First-principles data

Li4CrO4 (Cmcm); r2SCAN+U; mean atomic volume: 10 Å³ per atom
Ra2FePuO6 (Fm-3m); r2SCAN+U; mean atomic volume: 15 Å³ per atom
Mn3Co8Si5 (Pm-3m); r2SCAN; mean atomic volume: 11 Å³ per atom
SrHfAs2 (R-3m); r2SCAN; mean atomic volume: 25 Å³ per atom
V5MnRu2 (I4/mmm); r2SCAN; mean atomic volume: 13 Å³ per atom
Rb2TeSe2 (Cmc21); r2SCAN+rVV10; mean atomic volume: 34 Å³ per atom
SiO2 (C2/m); r2SCAN; mean atomic volume: 19 Å³ per atom; vs lab value: volume 18.37 Å³/atom (diffraction)
TlNpCl6 (P-31c); r2SCAN+U; mean atomic volume: 33 Å³ per atom
RbK5Cl6 (C2/m); r2SCAN+rVV10; mean atomic volume: 31 Å³ per atom
Sr2LaPtO6 (Fm-3m); r2SCAN; mean atomic volume: 15 Å³ per atom
VWRh6 (P-6m2); r2SCAN; mean atomic volume: 14 Å³ per atom
LiTl2PaTe4 (P2/m); r2SCAN+rVV10; mean atomic volume: 33 Å³ per atom